Within DFT (PBEsol), B2 RuAl [Pm-3m] (-1.2% uniaxial strain along [110]) (remark: without LO-TO splitting) is found to have a highest Γ-point phonon frequency of 334 cm^-1.

Within DFT (PBE), half-Heusler TiNiSi (under biaxial strain of -3.6% in the (110) plane) (remark: without LO-TO splitting) is found to have a highest Γ-point phonon frequency of 383 cm^-1.

trigonal Te [P3₁21] (under uniaxial strain of -2% in the [112̄0] direction) was studied in PBE+D3 (remark: without LO-TO splitting), where its highest Γ-point phonon frequency equals 126 cm^-1. Experimentally, unstrained Te (trigonal, P3121) has a highest zone-centre phonon of 140 cm⁻¹ (300 K, Raman scattering).

Within Tersoff (force field), C2Si [P3m1] (-3.6% biaxial strain in the (0001) plane) (remark: without LO-TO splitting) is found to have a highest Γ-point phonon frequency of 1387 cm^-1.

trigonal GaAlSbBi [P3m1] (under biaxial strain of -1.5% in the (0001) plane) was studied in PET-OMat-S (machine-learned potential) (remark: without LO-TO splitting), where its highest Γ-point phonon frequency equals 299 cm^-1.

Within DFT (PBE), tetragonal AlSi₂NbO₈ [I4̄m2] (remark: without LO-TO splitting) is found to have a highest Γ-point phonon frequency of 1013 cm^-1.

orthorhombic aluminum niobium oxide (AlNbO₄) [Imm2] was studied in SevenNet-0 (machine-learned potential) (remark: without LO-TO splitting), where its highest Γ-point phonon frequency equals 930 cm^-1.

tetragonal hafnium oxide (HfO₂) [P4₂/nmc] ((001) plane strained biaxially by -3%, remaining dimensions unchanged) was studied in DFT (PBE) (remark: doubtful; without LO-TO splitting), where its highest Γ-point phonon frequency equals 724 cm^-1. In experiments on unstrained HfO2 (monoclinic, P21/c), the highest zone-centre phonon is 774 cm⁻¹ (highest Raman-active mode, Raman spectroscopy).

Within MACE-MPA-0+D3(BJ) (machine-learned potential), orthorhombic LaHfNO₂ [Pmma] (remark: without LO-TO splitting) is found to have a highest Γ-point phonon frequency of 923 cm^-1.

GaAlNP [P3m1] (-3% biaxial strain in the (0001) plane) was studied in PET-OMat-S+D3(BJ) (machine-learned potential) (remark: without LO-TO splitting), where its highest Γ-point phonon frequency equals 682 cm^-1.

A two-dimensional (2D) nanosheet of GeS (-1% in-plane biaxial strain) was studied in DFT (PBE) (remark: without LO-TO splitting), where its highest Γ-point phonon frequency equals 332 cm^-1.

Within DFT-LDA, trigonal mercury sulfide (HgS) [P3₂21] (fixed HgSe cell) (remark: doubtful: it relaxed to a cell whose proportions differ from the given one's by over 8%; without LO-TO splitting) is found to have a highest Γ-point phonon frequency of 304 cm^-1. Experimentally, unstrained HgS (cinnabar, P3121) has a highest zone-centre phonon of 347.6 cm⁻¹ (powder, Raman spectroscopy).

orthorhombic CdZnSeTe [Pmm2] (under biaxial strain of -0.8% in the (100) plane) was studied in Stillinger-Weber (force field) (remark: without LO-TO splitting), where its highest Γ-point phonon frequency equals 302 cm^-1.

Within DFT (PBE), monoclinic ordered Mg₀.₈Zn₀.₂Se [C2/m] (remark: without LO-TO splitting) is found to have a highest Γ-point phonon frequency of 262 cm^-1.

orthorhombic Al-Co-Pt-Ni compound AlCoPtNi [Pmmm] was studied in PET-OMat-S (machine-learned potential) (remark: without LO-TO splitting), where its highest Γ-point phonon frequency equals 306 cm^-1.

Within PET-MAD-S 1.6 (machine-learned potential), BAl2P2As [Imm2] (remark: without LO-TO splitting) is found to have a highest Γ-point phonon frequency of 628 cm^-1.

NbTi3Si4 [Pmmm] was studied in PET-OMAD-S (machine-learned potential) (remark: without LO-TO splitting), where its highest Γ-point phonon frequency equals 390 cm^-1.

Within DFT (PBE), trigonal MgGeN₂ [P3m1] (remark: without LO-TO splitting) is found to have a highest Γ-point phonon frequency of 790 cm^-1.

zinc-blende CdTe [F-43m] (-2% biaxial strain in the (001) plane) was studied in Stillinger-Weber (force field) (remark: without LO-TO splitting), where its highest Γ-point phonon frequency equals 208 cm^-1. Experimentally, unstrained CdTe (F-43m) has a highest zone-centre phonon of 141 cm⁻¹ (Raman scattering).

Within SevenNet-0 (machine-learned potential), fluorite-type CoSi₂ (remark: without LO-TO splitting) is found to have a highest Γ-point phonon frequency of 319 cm^-1.

Within r2SCAN meta-GGA, anti-K2NiF4-type Ca₄Sb₂O (under biaxial strain of -3% in the (001) plane) (remark: without LO-TO splitting) is found to have a highest Γ-point phonon frequency of 420 cm^-1.

A two-dimensional (2D) nanosheet of iridium bromide (IrBr₃) was studied in DFT (PBE) (remark: without LO-TO splitting), where its highest Γ-point phonon frequency equals 214 cm^-1.

Within DFT (PBEsol), hexagonal CO₂ [P6₂22] (remark: without LO-TO splitting) is found to have a highest Γ-point phonon frequency of 1243 cm^-1. When CO2 (alpha-CO2 (cubic), Pa-3) is measured, the highest zone-centre phonon is 2344 cm⁻¹ (film, 65 K, infrared transmission spectroscopy).

orthorhombic Th-Al compound ThAl [Cmcm] (under uniaxial strain of +2.4% in the [100] direction) was studied in DFT (PBEsol) (remark: without LO-TO splitting), where its highest Γ-point phonon frequency equals 348 cm^-1.